At the GGA-PBE level, tetragonal Ti<sub>2</sub>Be<sub>2</sub>Al [P4/mbm] shows a V/N of 13 Å3/atom.

At the GGA-PBE level, Li11Sn3 [Immm] shows a V/N of 18 Å3/atom.

At the r2SCAN meta-GGA level, Ba2ScReO6 [Fm-3m] shows a theoretical density of 7.35 g/cc, an atomization energy per atom of 6.22 eV per atom and a density of states at the Fermi energy of 0.38 per eV per atom.

At the r2SCAN meta-GGA level, orthorhombic Cs<sub>4</sub>Ni<sub>3</sub>RhO<sub>8</sub> [Amm2] shows a V/N of 22 Å3/atom.

According to r2SCAN meta-GGA, TlAgPb2F6 (thallium silver lead fluoride) [P3m1, trigonal] has a magnetic moment per atom of 0.0 μB per atom.

According to DD-r2SCANH with spin-orbit coupling, zinc-blende CdTe [F-43m] has a computed E<sub>g</sub> of 1.6 eV. As measured, it has a band gap of 1.56 eV (zincblende, 300 K).

At the GGA-PBE level, tetragonal BaYMn<sub>2</sub>O<sub>5</sub> [P4/mmm] shows a magnetic moment per atom of 0.0 μB per atom. When BaYMn2O5 (P4/nmm) is measured, the saturation moment per atom is 0.1056 μB (powder, magnetization).

At the r2SCAN meta-GGA level, hexagonal LaIrPbH<sub>2</sub> [P6<sub>3</sub>/mmc] shows a V/N of 16 Å3/atom.